Simulation summary

compound; symmetry; system; method; remark; net moment [μB per atom]; measured
IrNi11; P-62m; -; DFT-PBEsol; -; 0.67; -
L21 TiCo2Al; -; [001] axis strained uniaxially by +3%; DFT (LDA); -; 0.00; unstrained TiCo2Al (L2_1, Fm-3m): saturation moment per atom = 0.175 μB
HfTaNb2Ni4Si8; I4mm; ferromagnetic (101) sheets with alternating magnetization; DFT-PBEsol; -; 0.00; -
YTa4Mn5; P4/mmm; keeping the YHf4Mn5 lattice; DFT (r2SCAN); -; 0.67; -
V2MoO6; P-31m; -; TM; -; 0.44; -
MnFe2Ni; P4/mmm; +1.6% (001) biaxial strain; PBEsol+SOC; doubtful; 0.76; -
MnCo2Sn; Fm-3m; -; DFT (r2SCAN); -; 1.30; saturation moment per atom = 1.235 μB (powder, 5 K, SQUID)
USn; R-3m; [0001] axis strained uniaxially by +2.4%; PBEsol+SOC; -; 0.92; -
Ti2Si2O7; C2/m; [010] axis strained uniaxially by +1.5%; DFT-PBEsol; -; 0.18; -
MnCoB2; Pmc21; at 6 GPa; PBEsol+SOC; -; 0.49; Co0.5Mn0.5B (alloy, Pnma) at ambient pressure: saturation moment per atom = 0.4245 μB (VSM)
MnAu2Ag6; P-1; -; optPBE-vdW; -; 0.46; -
Cs3ReH6; Fm-3m; -; DFT (LDA); -; 0.20; -
HfV2Se6; C2/m; -; rev-vdW-DF2; -; 0.21; -
FeCo5Ga2; I4/mmm; [100] axis strained uniaxially by -1%; DFT-PBEsol; -; 1.13; -
CoAg6Al; P4/mmm; +0.75% (001) biaxial strain; DFT-PBEsol; -; 0.00; -
C18H19Cl2FeN6O3S2; Cc; -; RS-DDH; -; 0.10; -
Sc2CrAuC; Cmmm; parallel spin configuration; WC; -; 0.34; -
Mo4GaTe4Se4; F-43m; +1.5% (001) biaxial strain; hybrid DFT (HSE06); -; 0.08; -
Mn2FeCoNi2; P3m1; -; DFT-PBEsol; -; 1.93; -
KReBr6; R-3; -1% (0001) biaxial strain; DFT-PBEsol; -; 0.25; -
MnFe5CoGe; P2/m; +3% biaxial strain in (100), no Poisson relaxation; DFT-PBEsol; -; 1.84; -
MnCu3Zn4; P4/mmm; +1.5% biaxial strain in (100), no Poisson relaxation; DFT (r2SCAN); -; 0.48; -
Co2Pt5Pd3Si5; R3m; -; DFT-PBEsol; -; 0.08; -
FePdNi6; P4/mmm; -; DFT (r2SCAN); -; 0.97; -
Ta3Nb2CrC6; P3m1; -; PBEsol+SOC; -; 0.13; -
MoBr4; C2/m; +1.6% uniaxial strain along [001], other dimensions held; DFT (LDA); -; 0.00; -
Pd4Co5; I4/mmm; FM; LDA (VWN); -; 1.12; -
CsUZrTe5; Pmma; strained +0.75% in shear between [001] and [010]; PBEsol+D3(BJ)-ATM; doubtful; 0.21; -
FeNiCl6; P-31m; -; vdW-DF-cx; -; 0.75; -
Ca2CrO4; I4/mmm; strained +1.5% in shear between [110] and [001]; DFT (r2SCAN); -; 0.29; -
W5CoRu5Pt; Imm2; keeping the Nb5CoRu5Pt lattice; hybrid DFT (HSE06); -; 0.31; -
NaMnSi2O6 clinopyroxene; -; FM; LAK; -; 0.40; -